As measured, CoCO3 (R-3c) has a = 4.66, c = 15.08 Å (G0_1 type). At the PBE+U level, spherocobaltite (cobaltous carbonate) shows a unit-cell parameter a of 4.722 angstrom and a unit-cell edge length c of 15.143 angstrom. Experiment gives K2CrO4 (Pnma) a = 7.663, b = 5.922, c = 10.388 Å (diffraction, on the paper's own axes). According to hybrid DFT (HSE06), beta-dipotassium chromate has a unit-cell parameter a of 7.684 angstrom, a b-axis lattice constant of 5.981 angstrom and a unit-cell edge length c of 10.470 angstrom. When TaN (Fm-3m) is measured, a = 4.336 Å (δ, NaCl type, 298 K). At the BLYP level, delta-tantalum(III) nitride shows a unit-cell parameter a of 4.470 angstrom. Experiment gives Fe2(SeO3)3 (P63/m) a = 7.872, c = 7.326 Å (293 K, diffraction). At the r²SCAN+D3 level, Fe2(SeO3)3 (iron(III) selenite) in P6_3/m, hexagonal (remark: D3 may have made this false) shows a unit-cell parameter a of 7.843 angstrom and a unit-cell edge length c of 7.332 angstrom. According to rev-vdW-DF2, B5CdK3O10 in P2_1/c, monoclinic has a unit-cell parameter a of 7.526 angstrom, a b-axis lattice constant of 19.012 angstrom, a unit-cell edge length c of 8.376 angstrom and an interaxial angle β of 119.74 degrees. Measurements on SbTeI (C2/m) find a = 13.698, b = 4.229, c = 9.191 Å (monoclinic, single crystal, single-crystal XRD, on the paper's own axes). According to optB86b-vdW, SbTeI (antimony telluride iodide) in C2/m, monoclinic has a unit-cell parameter a of 13.789 angstrom, a b-axis lattice constant of 4.244 angstrom, a unit-cell edge length c of 9.252 angstrom and an interaxial angle β of 128.54 degrees. When LiH (Fm-3m) is measured, a = 4.08 Å (NaCl type, 298 K). According to optB88-vdW, rock salt lithium hydride has a unit-cell parameter a of 4.003 angstrom. In experiments on NbB (Cmcm), a = 3.297, b = 8.722, c = 3.165 Å (on the paper's own axes). According to revTPSS, CrB-type niobium monoboride has a unit-cell parameter a of 3.285 angstrom, a b-axis lattice constant of 8.707 angstrom and a unit-cell edge length c of 3.158 angstrom. When KN3 (I4/mcm) is measured, a = 6.1, c = 7.07 Å (F5_2 type). At the HSEsol level, tetragonal potassium azide shows a unit-cell parameter a of 6.051 angstrom and a unit-cell edge length c of 7.026 angstrom. Experimentally, SrTa2O6 (Pnma) has a = 11.013, b = 7.632, c = 5.621 Å (diffraction, on the paper's own axes). At the DFT (PBE) level, α-strontium metatantalate shows a unit-cell parameter a of 11.162 angstrom, a b-axis lattice constant of 7.701 angstrom and a unit-cell edge length c of 5.668 angstrom. In experiments on Ag8GeS6 (Pna21), a = 15.147, b = 7.469, c = 10.584 Å (powder X-ray diffraction, on the paper's own axes). At the PBE0 level, Ag8GeS6 in Pna21 shows a unit-cell parameter a of 15.251 angstrom, a b-axis lattice constant of 7.571 angstrom and a unit-cell edge length c of 10.695 angstrom. In experiments on LaGaO3 (Pnma), a = 3.875 Å (perovskite, on the paper's own axes). According to DFT (r2SCAN), orthorhombic lanthanum gallium oxide has a unit-cell parameter a of 5.511 angstrom, a b-axis lattice constant of 7.793 angstrom and a unit-cell edge length c of 5.526 angstrom. In experiments on BBi3O9Te (P63), a = 8.751, c = 5.898 Å (293 K, diffraction). At the revPBE level, BBi3O9Te in P6_3, hexagonal shows a unit-cell parameter a of 9.064 angstrom and a unit-cell edge length c of 5.969 angstrom. Experiment gives BeCl2 (Ibam) a = 5.285, b = 9.807, c = 5.227 Å (diffraction, on the paper's own axes). At the BLYP level, α-beryllium dichloride in Ibam, orthorhombic (remark: it relaxed far from the starting structure) shows a unit-cell parameter a of 9.706 angstrom, a b-axis lattice constant of 17.531 angstrom and a unit-cell edge length c of 5.339 angstrom. In experiments on K2Si4O9 (P63/m), a = 6.612, c = 9.51 Å (high-pressure phase K2SiSi3O9). At the B3LYP level, Si-wadeite (potassium tetrasilicate) shows a unit-cell parameter a of 6.690 angstrom and a unit-cell edge length c of 9.578 angstrom. Measurements on Cu2CdSnSe4 (I-42m) find a = 5.826 Å (tetragonal). According to revPBE, stannite-type copper cadmium tin selenide has a unit-cell parameter a of 5.972 angstrom and a unit-cell edge length c of 11.716 angstrom. In the lab, ZrAl3 (I4/mmm) shows a = 4.01, c = 17.32 Å (tetragonal). At the revPBE+D3 level, tetragonal zirconium trialuminide shows a unit-cell parameter a of 3.946 angstrom and a unit-cell edge length c of 16.973 angstrom. Experiment gives HfB2 (P6/mmm) a = 3.14, c = 3.48 Å (powder). At the RPBE level, AlB2-type hafnium diboride in P6/mmm, hexagonal shows a unit-cell parameter a of 3.163 angstrom and a unit-cell edge length c of 3.508 angstrom. Measurements on Mn3Si (Fm-3m) find a = 5.726 Å (DO3, powder, X-ray diffraction). At the revPBE level, D03 trimanganese silicide shows a unit-cell parameter a of 5.677 angstrom. According to DFT-LDA, LiSn2As2 (lithium tin arsenide) in R-3m, rhombohedral has a unit-cell parameter a of 3.953 angstrom and a unit-cell edge length c of 24.440 angstrom. Experimentally, TiO2 (I41/amd) has a = 3.789, c = 9.537 Å (anatase). At the PBE+D3 level, anatase titanium(IV) oxide shows a unit-cell parameter a of 3.788 angstrom and a unit-cell edge length c of 9.569 angstrom. Experiment gives Ca2Ge (Pnma) a = 7.734, b = 4.834, c = 9.069 Å (diffraction, on the paper's own axes). At the DFT (PBEsol) level, orthorhombic dicalcium germanide shows a unit-cell parameter a of 7.504 angstrom, a b-axis lattice constant of 4.806 angstrom and a unit-cell edge length c of 8.943 angstrom. Measurements on MoO2 (P21/c) find a = 5.618, b = 4.867, c = 5.637 Å (monoclinic, powder XRD, on the paper's own axes). According to DFT (r2SCAN), monoclinic molybdenum(IV) oxide in P2_1/c, monoclinic has a unit-cell parameter a of 5.543 angstrom, a b-axis lattice constant of 4.877 angstrom, a unit-cell edge length c of 5.641 angstrom and an interaxial angle β of 120.18 degrees. When Pt3V (I4/mmm) is measured, a = 3.86 Å (TiAl3 type (DO22)). At the PBE0 level, D022 Pt3V in I4/mmm, tetragonal shows a unit-cell parameter a of 3.880 angstrom and a unit-cell edge length c of 7.896 angstrom. According to r²SCAN+D3, intermetallic ZrPt in Cmcm, orthorhombic has a unit-cell parameter a of 3.416 angstrom, a b-axis lattice constant of 10.350 angstrom and a unit-cell edge length c of 4.270 angstrom. In the lab, BaF2 (Fm-3m) shows a = 6.199 Å (fluorite). According to DFT (PBEsol), cubic barium difluoride in Fm-3m, cubic has a unit-cell parameter a of 6.138 angstrom. In the lab, Th3N4 (R-3m) shows a = 3.871, c = 27.385 Å (Al4C3 type, 298 K, X-ray powder diffraction). According to hybrid DFT (HSE06), Th3N4 (trithorium tetranitride) in R-3m, rhombohedral has a unit-cell parameter a of 3.859 angstrom and a unit-cell edge length c of 27.358 angstrom. In the lab, PbTe (Fm-3m) shows a = 6.46 Å (single crystal, 300 K). According to HSEsol, rock salt lead monotelluride has a unit-cell parameter a of 6.441 angstrom. In the lab, K3B6O10Cl (R3m) shows a = 10.075, c = 8.864 Å (296 K, diffraction). According to r²SCAN+rVV10, K3B6O10Cl (KBOC) in R3m, rhombohedral has a unit-cell parameter a of 10.049 angstrom and a unit-cell edge length c of 8.748 angstrom. According to DFT (r2SCAN), K3Nb2AsSe11 in Cc has a unit-cell parameter a of 15.090 angstrom, a b-axis lattice constant of 13.164 angstrom, a unit-cell edge length c of 10.057 angstrom and an interaxial angle β of 100.24 degrees. According to RPBE, BaGa2Ge2O8 in P21/c has a unit-cell parameter a of 8.979 angstrom, a b-axis lattice constant of 10.188 angstrom, a unit-cell edge length c of 9.650 angstrom and an interaxial angle β of 90.36 degrees. Measurements on TiSi (Pnma) find a = 6.55, b = 3.64, c = 4.99 Å (published cell of synthetic TiSi, on the paper's own axes). According to DFT (r2SCAN), FeB-type titanium monosilicide has a unit-cell parameter a of 6.506 angstrom and a b-axis lattice constant of 3.633 angstrom.